Computed values

Mg3Zn4O7 (space group R3m), R3m order with 29% unlike pairs | MACE-MPA-0 (machine-learned potential) | elastic constant C44 38.19 GPa | Poisson's ratio (Hill average) 0.338 | longitudinal speed of sound in a polycrystal 6.540 km/s | transverse speed of sound in a polycrystal 3.236 km/s | elastic Debye temperature 468.1 K
Hf4ZrN5 (space group I4/m) | PET-OMAD-S (machine-learned potential) | elastic constant C44 113.9 GPa | Poisson's ratio (Hill average) 0.256 | longitudinal speed of sound in a polycrystal 6.069 km/s | transverse speed of sound in a polycrystal 3.477 km/s | elastic Debye temperature 510.3 K
B2 AuZn (space group Pm-3m) | PBEsol | elastic constant C44 59.20 GPa | Poisson's ratio (Hill average) 0.423 [experiment: C44 66.6 GPa (single crystal, 0 K, resonant ultrasound spectroscopy)]
Fe2Co3Ni3 (space group R-3m) | EAM (force field) | elastic constant C44 39.64 GPa
Ti2ZrS6 (space group P-3m1) | LDA | elastic constant C44 19.84 GPa | Poisson's ratio (Hill average) 0.205
HfTi2N2O (space group I4mm) | MACE-MPA-0 (machine-learned potential) | elastic constant C44 76.26 GPa | Poisson's ratio (Hill average) 0.324 | longitudinal speed of sound in a polycrystal 6.829 km/s | transverse speed of sound in a polycrystal 3.486 km/s | elastic Debye temperature 528.5 K
SnGe7Si2 (space group R3m) | PET-MAD-S 1.6 (machine-learned potential) | elastic constant C44 33.27 GPa
AlInO3 (space group R3c) | MACE-MPA-0 (machine-learned potential) | elastic constant C44 84.44 GPa
PtSSe (space group P3m1) | PBE+D3(BJ) | elastic constant C44 18.60 GPa
LiAl5S8 (space group F-43m) | PBE | elastic constant C44 56.44 GPa | Poisson's ratio (Hill average) 0.287 | longitudinal speed of sound in a polycrystal 6.988 km/s | transverse speed of sound in a polycrystal 3.821 km/s | elastic Debye temperature 481.5 K
Al3NPAs (space group P3m1) | PET-OMat-S (machine-learned potential) | elastic constant C44 38.91 GPa
LaPIn2O6 (space group P-3m1) | MACE-MPA-0+D3(BJ) (machine-learned potential) | elastic constant C44 50.12 GPa | Poisson's ratio (Hill average) 0.358 | longitudinal speed of sound in a polycrystal 5.539 km/s | transverse speed of sound in a polycrystal 2.603 km/s | elastic Debye temperature 358.8 K
InBNP (space group P3m1) | PBE+D3 (remark: doubtful) | elastic constant C44 52.13 GPa | Poisson's ratio (Hill average) 0.254 | longitudinal speed of sound in a polycrystal 6.784 km/s | transverse speed of sound in a polycrystal 3.898 km/s | elastic Debye temperature 535.0 K
ZnSe (space group Fm-3m) | LDA | elastic constant C44 41.18 GPa | Poisson's ratio (Hill average) 0.277 | longitudinal speed of sound in a polycrystal 4.876 km/s | transverse speed of sound in a polycrystal 2.706 km/s | elastic Debye temperature 341.8 K [experiment: ZnSe (F-43m): longitudinal speed of sound 4.37 km/s, transverse speed of sound 2.46 km/s; ZnSe (sphalerite, F-43m): Debye temperature 278 K (0 K); ZnSe (zinc blende, F-43m): Poisson's ratio 0.28]
ZrTiN2 (space group P4/mmm) | PET-OMat-S (machine-learned potential) | elastic constant C44 109.7 GPa | Poisson's ratio (Hill average) 0.275 | longitudinal speed of sound in a polycrystal 8.312 km/s | transverse speed of sound in a polycrystal 4.629 km/s | elastic Debye temperature 689.6 K
NbWMo2 (space group Fm-3m) | PBEsol | elastic constant C44 100.8 GPa | Drude plasma energy (mean over directions) 7.724 eV | resistivity times mean free path, ρλ (mean over directions) 7.072 10⁻¹⁶ Ω m² | Poisson's ratio (Hill average) 0.305 | longitudinal speed of sound in a polycrystal 5.928 km/s | transverse speed of sound in a polycrystal 3.141 km/s
Pd4Au3Ag2Sn3 (space group P-3m1) | PET-OMat-S (machine-learned potential) | elastic constant C44 13.58 GPa | Poisson's ratio (Hill average) 0.446 | longitudinal speed of sound in a polycrystal 3.168 km/s | transverse speed of sound in a polycrystal 0.986 km/s | elastic Debye temperature 127.3 K
trigonal Te (space group P3121) | PBEsol (remark: doubtful) | elastic constant C44 49.70 GPa | Poisson's ratio (Hill average) 0.232 | longitudinal speed of sound in a polycrystal 3.299 km/s | transverse speed of sound in a polycrystal 1.949 km/s | elastic Debye temperature 203.1 K [experiment: C44 32.7 GPa (trigonal, single crystal, 298 K), Poisson's ratio 0.33 (hexagonal), longitudinal speed of sound 2610 m/s, or 2.61 km/s (hexagonal, 293 K), transverse speed of sound 1.41 km/s (polycrystal, 98% dense, ultrasonic pulse-echo), Debye temperature 152 K (calorimetric)]
YSc2N3 (space group P-3m1) | LDA (remark: doubtful) | elastic constant C44 159.8 GPa | Poisson's ratio (Hill average) 0.202 | longitudinal speed of sound in a polycrystal 8.996 km/s | transverse speed of sound in a polycrystal 5.497 km/s | elastic Debye temperature 791.2 K
Ba2ZrNbO6 (space group P4/mmm) | SevenNet-l3i5 (machine-learned potential) | elastic constant C44 63.60 GPa | Poisson's ratio (Hill average) 0.283 | longitudinal speed of sound in a polycrystal 6.385 km/s | transverse speed of sound in a polycrystal 3.512 km/s | elastic Debye temperature 473.7 K
stannite-type CZGeSe | r2SCAN | elastic constant C44 41.93 GPa | Poisson's ratio (Hill average) 0.307 | longitudinal speed of sound in a polycrystal 4.420 km/s | transverse speed of sound in a polycrystal 2.332 km/s | elastic Debye temperature 277.9 K [experiment: Debye temperature 260 K (polycrystal, from elastic constants, from ultrasonic pulse-echo speeds of sound)]
Au3Ag2 (space group P-3m1) | SevenNet-0 (machine-learned potential) | elastic constant C44 11.01 GPa | Poisson's ratio (Hill average) 0.449 | longitudinal speed of sound in a polycrystal 2.872 km/s | transverse speed of sound in a polycrystal 0.876 km/s | elastic Debye temperature 108.6 K
AuAgCu2 (space group P4/mmm) | PET-OMAD-S (machine-learned potential) | elastic constant C44 71.34 GPa | Poisson's ratio (Hill average) 0.372 | longitudinal speed of sound in a polycrystal 3.928 km/s | transverse speed of sound in a polycrystal 1.774 km/s | elastic Debye temperature 246.6 K
Au (gold) | rSCAN | elastic constant C44 30.13 GPa [experiment: C44 42 GPa (fcc)]
delafossite silver indium oxide (space group R-3m) | PET-MAD-S 1.6 (machine-learned potential) | elastic constant C44 7.36 GPa | Poisson's ratio (Hill average) 0.391
hexagonal diamond elemental silicon | PET-MAD-S 1.6 (machine-learned potential) | elastic constant C44 45.97 GPa
Mn3FeCo12 (space group P4/mmm) | MEAM (force field) | elastic constant C44 96.82 GPa
Li18Pb5Si3 (space group P3m1) | PET-OMat-S (machine-learned potential) | elastic constant C44 13.85 GPa | Poisson's ratio (Hill average) 0.269 | longitudinal speed of sound in a polycrystal 3.497 km/s | transverse speed of sound in a polycrystal 1.966 km/s | elastic Debye temperature 247.8 K
In5PSb4 (space group R3m) | PET-OMat-S (machine-learned potential) | elastic constant C44 15.54 GPa
Zr2SeTe3 (space group P3m1) | PBE+D3(BJ) | elastic constant C44 6.37 GPa | Poisson's ratio (Hill average) 0.323
CdGeBr6 (space group R3) | PET-OMAD-S+D3(BJ) (machine-learned potential) | elastic constant C44 7.69 GPa | Poisson's ratio (Hill average) 0.274
HgZnSeTe (space group R3m) | Stillinger-Weber (force field) | elastic constant C44 20.18 GPa | Poisson's ratio (Hill average) 0.328 | longitudinal speed of sound in a polycrystal 3.413 km/s | transverse speed of sound in a polycrystal 1.726 km/s | elastic Debye temperature 189.2 K